DFT results

Compound; Theory; Result; measured
post-perovskite calcium iridate; r2SCAN, Reuss's bound at 300 K; bulk modulus 169 GPa; bulk modulus = 180.2 GPa (powder, in situ x-ray diffraction under pressure)
2H-tin disulfide; PBE0; high-frequency dielectric constant 5.18; electronic permittivity = 5.7 (along c, infrared reflectivity)